First-principles data

L11 CoPt (R-3m) by MACE-MPA-0 (machine-learned potential) → E_f -0.04 eV per atom; vs experiment: CoPt (P4/mmm): formation enthalpy -25 kJ/mol (thermochemical compilation)